DFT results

| compound | symmetry | system | method | remark | result | experiment |
|---|---|---|---|---|---|---|
| In4NAs2Sb | P-4m2, #115 | - | DFT-HSE06 | doubtful: it includes the strain energy of another functional's geometry | formation energy -0.05 eV per atom | - |
| stibnite (antimony(III) sulfide) | - | uniaxial [001] strain of +1.5% | TASK | - | calculated band gap 1.99 eV | unstrained Sb2S3 (antimonite, Pnma): band gap 1.7 eV |
| caesium hexafluorosilicate | Fm-3m, #225 | - | DFT-r2SCAN | - | formation energy -3.43 eV per atom | formation enthalpy -2801 kJ/mol (298 K) |
| HfPt2Se5Te | P3m1 | -1.5% biaxial strain in the (0001) plane | rVV10 | - | density of states within about 0.2 eV of the Fermi level 0.164 states/eV per atom; energy relative to the unstrained cell 4.828 meV/atom; mean in-plane stress, positive in tension -2.084 GPa | - |
| Ti4V2C3N3 | P3m1, #156 | - | DFT-HSE06 | - | magnetic moment 0.21 μB per atom | - |
| Ni3Fe3Mn2 | R-3m, #166 | - | PET-OMat-S (machine-learned potential) | - | shear modulus (Hill average) 108.1 GPa; Young's modulus (Hill average) 247.3 GPa; elastic constant C11 283.0 GPa; elastic constant C12 46.56 GPa; elastic constant C13 6.60 GPa; elastic constant C33 356.4 GPa | - |
| Al4Co3Ni | P4/mmm, #123 | - | r²SCAN+rVV10 | - | density of states within about 0.2 eV of the Fermi level 0.542 states/eV per atom | - |
| V5Nb | Cmmm, #65 | (001) biaxial strain, ε = -0.5% | DFT-HSE06 | - | density of states within about 0.2 eV of the Fermi level 1.173 states/eV per atom; energy relative to the unstrained cell 0.589 meV/atom; mean in-plane stress, positive in tension -1.318 GPa | - |
| ZrCu3S4 | P-43m | -1% biaxial strain in the (001) plane | DFT-r2SCAN | - | volume 21.0 Å³ per atom | - |
| NiOsY2Ge4 | Amm2, #38 | - | vdW-DF2 | - | formation energy -0.40 eV per atom | - |
| C5H5N3O | P-1, #2 | - | SevenNet-0+D3(BJ) (machine-learned potential) | doubtful: it relaxed to a cell whose proportions differ from the given one's by over 8% | formation energy -0.26 eV per atom | - |
| PdCs2F6 | Fm-3m, #225 | - | PET-MAD-S 1.6 (machine-learned potential) | - | volume 20.3 Å³ per atom | volume 20.25 Å³/atom (diffraction) |
| Fe3N2 | R-3c | - | DFT-PBEsol | - | lowest optical phonon at the zone centre (negative if imaginary) 176.3 cm⁻¹ | - |
| InGaPSb | P2221 | - | DFT-r2SCAN | - | longest distance from Sb to its first shell of neighbours 2.755 Å | - |
| TaHfYO6 | P-31c, #163 | - | SevenNet-l3i5 (machine-learned potential) | - | formation energy -3.31 eV per atom | - |
| ordered Cs0.5K2.5As | P3m1, #156 | - | DFT-r2SCAN | - | density 2.533 g/cm³; mean distance to the nearest neighbour 3.423 Å; lattice constant a 5.838 Å; lattice constant c 10.62 Å; mean distance from the As site to its 11 nearest neighbours 3.641 Å | - |
| Cr2GaNaO8 | C2/m, #12 | - | B3PW91 | - | calculated band gap 3.95 eV | - |
| Ni5AuPt4 | P4/mmm, #123 | - | OFR2 | - | magnetic moment 0.47 μB per atom | - |
| PbPtTi | F-43m, #216 | - | AM05 | - | volume 20.6 Å³ per atom | - |
| Cu4SrP3 | P4/mmm, #123 | - | PET-OMat-S (machine-learned potential) | - | formation energy -0.39 eV per atom | - |
| Au3Ta5 | P4/mmm, #123 | - | DFT-HSE06 | without LO-TO splitting | highest zone-center phonon 188 cm⁻¹ | - |
| Ni4Ta3 | I4/mmm, #139 | uniaxial [100] strain of +2% | TM | - | density of states within about 0.2 eV of the Fermi level 0.510 states/eV per atom | - |
| BaRuN3 | Cmcm | - | DFT-r2SCAN | - | density of states within about 0.2 eV of the Fermi level 0.307 states/eV per atom | - |
| NiFe3 | P2/m, #10 | - | DFT-HSE06 | - | density of states within about 0.2 eV of the Fermi level 0.311 states/eV per atom; spin polarisation near the Fermi level -36.98 %; largest spin moment on one atom 2.907 μB | - |
| Al2Fe9Si | P-3m1, #164 | - | DFT-r2SCAN | - | volume 11.9 Å³ per atom | - |
| PdLi2Br6 | R-3, #148 | - | r²SCAN+D3(BJ) | - | lowest optical phonon at the zone centre (negative if imaginary) 58.68 cm⁻¹ | - |
| Rh3Mn2Sb | P-3m1, #164 | (0001) biaxial strain, ε = -1.5% | PBEsol+DMFT | - | largest lasting moment of a d shell in the paramagnet 3.921 μB; largest instantaneous moment of a d shell 4.021 μB | - |
| NiPt2Ru3 | C2/m, #12 | - | DFT-r2SCAN | - | bulk modulus 292 GPa | - |
| Cu2Ge | P4/nmm, #129 | - | r²SCAN+rVV10 | doubtful: it includes the strain energy of another functional's geometry | formation energy 0.07 eV per atom | - |
| In2Ta3S6 | R32, #155 | - | DFT-HSE06 | doubtful: it relaxed to a cell whose proportions differ from the given one's by over 8% | density of states within about 0.4 eV of the Fermi level 0.207 states/eV per atom | - |
| GaYSc5N7 | R3m, #160 | - | DFT-PBEsol | - | volume 11.4 Å³ per atom | - |
| ordered SnCdS1.5Se0.5 | Pmm2, #25 | - | DFT-r2SCAN | - | formation energy -0.41 eV per atom | - |